Task: estimate the PBEsol result for Mg3Sc2Os (P4/mmm, tetragonal).
Answer: density of states within about 0.2 eV of the Fermi level 0.419 states/eV per atom

Q: What does MACE-MPA-0 (machine-learned potential) give for LaYMn2Co2As4 (C222) (on the lattice of LaYMn2Co2P4)?
A: The lowest optical phonon at the zone centre (negative if imaginary) is 88.85 cm⁻¹.

Task: estimate the LDA+U result for RbScZnBr4Cl2 (C2, monoclinic) (remark: doubtful: it includes the strain energy of another functional's geometry).
Answer: energy of mixing from RbScZnBr6 and RbScZnCl6 in the P312 structure 0.356 meV/atom

Task: estimate the evGW0@PBEsol result for RbBa2TaO5 (Immm).
Answer: calculated smallest direct gap 4.913 eV

Q: What does rev-vdW-DF2 give for Y6C3Se2S (C2/m, monoclinic) (remark: doubtful: it includes the strain energy of another functional's geometry)?
A: The formation energy is -1.35 eV/atom.

Q: What does PBEsol give for LiBaBO3 (C2/m, monoclinic)?
A: The electron effective mass is 0.63 m_e.

Q: What does HISS give for CuVO3 (Cmcm, orthorhombic) (remark: doubtful)?
A: The calculated smallest direct gap is 2.030 eV.

Q: What does PET-OMat-S (machine-learned potential) give for Y3GaAlN5 (R3m, rhombohedral)?
A: The elastic constant C44 is 17.14 GPa, the Poisson's ratio (Hill average) is 0.368, the longitudinal speed of sound in a polycrystal is 5.962 km/s, the transverse speed of sound in a polycrystal is 2.728 km/s and the elastic Debye temperature is 367.3 K.

Task: estimate the r2SCAN+D4 result for AlGaS2Te (Cc, monoclinic).
Answer: volume 25.4 Å³/atom

Q: What does HSE06 give for MgTe (F-43m) (+2.25% shear strain between [001] and [110])?
A: The calculated band gap is 3.20 eV.
As measured, unstrained MgTe (F-43m) has a band gap of 3.6 eV.

Q: What does WC give for Mg2WCu3 (P4/mmm, tetragonal)?
A: The volume is 14.3 Å³/atom.

Task: estimate the r2SCAN result for SrCaPt2Ga (Imm2, orthorhombic) (-0.5% (010) biaxial strain).
Answer: lowest optical phonon at the zone centre (negative if imaginary) 84.87 cm⁻¹

Q: What does HSE06 give for Hg3In3AsP2Se3 (Cm, monoclinic)?
A: The electron effective mass is 0.04 m_e.

Q: What does WC give for Y2AlN3 (P-3m1, trigonal) (same cell size and shape as Sc2AlN3)?
A: The density of states within about 0.2 eV of the Fermi level is 0.020 states/eV per atom.

Task: estimate the LDA result for MgCdIn4O8 (F-43m, cubic) (remark: doubtful: it includes the strain energy of another functional's geometry).
Answer: formation energy -1.85 eV/atom

Q: What does r2SCAN give for Ga2Al3P3As2 (Imm2, orthorhombic) (at 2 GPa) (remark: without LO-TO splitting)?
A: The highest zone-center phonon is 446 cm-1.

Q: What does r2SCAN-L give for Pb4Se2STe (Cmmm) (remark: doubtful)?
A: The electron effective mass is 0.15 m_e.

Q: What does SCAN give for CsRbNaAlH6 (F-43m)?
A: The calculated band gap is 2.77 eV.

Task: estimate the PBEsol result for HfTiOS (P63mc, hexagonal).
Answer: lowest optical phonon at the zone centre (negative if imaginary) 73.31 cm⁻¹

Task: estimate the HSE06 result for TiGeO4 (Cmmm, orthorhombic).
Answer: volume 9.8 Å³/atom

Q: What does EAM (force field) give for TiTa2W3 (P2/m, monoclinic)?
A: The shear modulus (Hill average) is 98.15 GPa, the Young's modulus (Hill average) is 256.4 GPa, the Poisson's ratio (Hill average) is 0.306, the longitudinal speed of sound in a polycrystal is 4.702 km/s, the transverse speed of sound in a polycrystal is 2.486 km/s and the elastic Debye temperature is 323.4 K.

Task: estimate the r2SCAN result for Li2B (R-3m, rhombohedral).
Answer: resistivity times mean free path, ρλ (along c) 35.81 10⁻¹⁶ Ω m²

Q: What does PBEsol give for Mg3BN3 (P4/mmm) (-1.2% uniaxial strain along [110]) (remark: without LO-TO splitting)?
A: The highest zone-center phonon is 1743 cm-1.

Q: What does vdW-DF2 give for NiAuPb2 (P-3m1, trigonal)?
A: The lowest optical phonon at the zone centre (negative if imaginary) is 51.30 cm⁻¹.

Q: What does N12 give for CdHg4S3Te2 (R3m, rhombohedral)?
A: The volume is 29.3 Å³/atom.

Task: estimate the r2SCAN+D3(BJ) result for rhombohedral Bi2Se3 (R-3m, rhombohedral).
Answer: lowest optical phonon at the zone centre (negative if imaginary) 40.19 cm⁻¹

Q: What does rev-vdW-DF2 give for BaSr3Ni4Si4 (I4mm, tetragonal) (+2.25% (100) biaxial strain)?
A: The density of states within about 0.4 eV of the Fermi level is 0.680 states/eV per atom and the mean in-plane stress, positive in tension is 1.282 GPa.

Q: What does PBEsol give for Fe5Ga (Cmmm, orthorhombic) (+1.6% (001) biaxial strain)?
A: The magnetic moment is 1.79 μB/atom.

Task: estimate the r2SCAN result for BeZn4SSe4 (R3m, rhombohedral).
Answer: lowest optical phonon at the zone centre (negative if imaginary) 41.24 cm⁻¹, mean electronic relative permittivity 6.021, long-wavelength refractive index (mean over directions) 2.454 and birefringence (extraordinary less ordinary index) 0.009

Q: What does r2SCAN give for LaNbSe4 (I41/a, tetragonal) (remark: doubtful)?
A: The mean electronic relative permittivity is 9.091 and the long-wavelength refractive index (mean over directions) is 3.015.

Task: estimate the r2SCAN result for SnGe4 (Imma, orthorhombic).
Answer: lattice constant a 4.141 Å, lattice constant b 4.144 Å, lattice constant c 29.35 Å, density 5.396 g/cm³, mean distance to the nearest neighbour 2.514 Å and shortest distance from Sn to its first shell of neighbours 2.612 Å

Q: What does r2SCAN+D3(BJ) give for Ba3Sc4O9 (R-3, rhombohedral) (remark: doubtful: the cell's symmetry or starting geometry may have kept it from a lower structure)?
A: The mean electronic relative permittivity is 4.330.